formula & symmetry & case & observed & functional & remark & result \\
\hline
AuCu3-type YSn3 & Pm-3m & (111) surface, 5.4 Å film & - & DFT (PBE) & - & DOS within ~0.2 eV of E_F 0.560 states/eV per atom \\
L10 CoPt & P4/mmm & (110) surface, 5.6 Å film & - & DFT (PBEsol) & - & mean NN distance 2.593 Å; geometric slab thickness excluding atomic radii 3.739 Å; smallest interatomic separation 2.571 Å \\
(001)-oriented Cu₂Sb surface & P4/nmm, #129 & 18.4 Å film & - & DFT-LDA & doubtful & DOS within ~0.2 eV of E_F 0.382 states/eV per atom \\
monoclinic CoSb₂ & - & - & formation enthalpy = -54 kJ/mol (298 K) & MACE-MPA-0 (machine-learned potential) & - & formation energy from the elements -0.18 eV/atom \\
In2PAs & Cm & - & - & DFT (PBE) & - & formation energy from the elements -0.25 eV/atom \\
(010)-oriented SnS surface & Pnma, #62 & 8.0 Å film & - & MS2 & doubtful: it includes the strain energy of another functional's geometry & specific surface energy 0.39 J/m^2 \\
NaTaN₂ & R3̄m, #166 & - & a = 3.13, c = 17.013 Å (293 K, powder X-ray diffraction) & DFT (r2SCAN) & - & lattice parameter a 3.124 Å; lattice constant c 16.88 Å \\
Sc2S2Se & I-4m2 & (100) surface, 7.6 Å film & - & DFT-LDA & - & specific surface energy 0.59 J/m^2 \\
PtS₂ & - & two-dimensional crystal & - & LAK & - & electron affinity χ 4.59 eV \\
alpha-GeS & - & - & hole mass = 2.44 m_e (orthorhombic layered, along c, 77 K, ARPES) & DFT (PBE) & doubtful & directional harmonic mean hole mass ⟨1/m_h*⟩⁻¹ 0.499 m0 \\
(112̄0)-oriented PdCoO₂ delafossite surface & - & 5.6 Å film & - & DFT (PBE) & - & DOS within ~0.2 eV of E_F 0.617 states/eV per atom \\
HfWN2 & P-6m2 & (11-20) surface, 7.4 Å film & - & DFT (PBE) & - & DOS within ~0.2 eV of E_F 0.564 states/eV per atom \\
(110)-oriented L10 AuCu surface & P4/mmm, #123 & 4.0 Å film & - & DFT (PBE) & doubtful: it includes the strain energy of another functional's geometry & specific surface energy 1.33 J/m^2 \\
Hf₂GeN₄ & Imma, #74 & - & - & BLYP & - & directional harmonic mean hole mass ⟨1/m_h*⟩⁻¹ 0.585 m0 \\
(010)-oriented BiSeI surface & Pnma, #62 & 8.4 Å film & BiSeI (Pnma): ionisation energy = 6.3 eV (approximate, BiOI contamination on sample surface) & DFT (PBE) & - & ionisation energy 5.74 eV \\
D019 Ti3In & P63/mmc & (0001) surface, 9.5 Å film & - & DFT (PBE) & - & theoretical band gap 0.00 eV \\
(112̄0)-oriented ordered AlAs₀.₅Sb₀.₅ surface & R3m, #160 & 10.5 Å film & - & PBEsol+D3(BJ) & - & electron affinity χ 4.49 eV \\
Zr₂N₂ClBr & R3m, #160 & two-dimensional crystal, 1 layer & - & DFT-LDA & - & cleaving energy 0.21 J/m^2 \\
LaAgZnAs₂ & P3m1, #156 & - & - & DFT (PBEsol) & - & lattice parameter a 4.290 Å; lattice constant c 6.898 Å \\
AlBN₂ & R3m, #160 & - & - & WC & - & theoretical band gap 3.05 eV \\
HfZrNb₂O₈ & Pmm2, #25 & V_O⁰ defect (site 4 of 6), 24-atom cell, from the pure elements & - & SevenNet-l3i5 (machine-learned potential) & - & formation enthalpy 4.21 eV \\
AlB7N8 & Cm & neutral B vacancy (site 3 of 7), 48-atom cell & - & PBE0 & doubtful: the moment doesn't fit the electron count, so bands are partly filled on this k-mesh & theoretical widest gap in the density of states around E_F 2.941 eV; theoretical HOMO-LUMO energy gap ΔE_HL 0.000 eV; net μ_spin per cell 2 μ_B; largest single-site spin moment (m_max) 0.544 μ_B \\
Ti₂ZrVGe₂Si₆ & C222, #21 & - & - & DFT (PBEsol) & - & volume 14.5 Å³ per atom \\
LaSbTe & P4/nmm & (100) surface, 10.9 Å film & - & DFT (PBEsol) & - & specific surface energy 0.92 J/m^2 \\